Simulation summary

Ru2LuSi2 (I4/mmm) | DFT-r2SCAN | calculated band gap 0.00 eV
ZnTiN2 (P3m1) | r2SCANh | calculated band gap 2.04 eV
Al2SiO5 (C2/c) | an optimally tuned hybrid | calculated band gap 9.72 eV [measured: Al2SiO5 (Pnma): band gap 9.1 eV (single crystal, XPS valence edge plus core-level electron energy loss onset)]
Gd2Ca2O5 (Cmcm) | DFT-r2SCAN | calculated band gap 3.27 eV
VFeMgO4 (Imma) | r2SCAN+U | calculated band gap 0.95 eV
HfMg2GeO6 (P-1), spin-unpolarized | DFT-r2SCAN | calculated band gap 4.38 eV
TiCrB4 (Immm) | DFT-r2SCAN | calculated band gap 0.00 eV
Os8TaC (Cmcm) | DFT-r2SCAN | calculated band gap 0.00 eV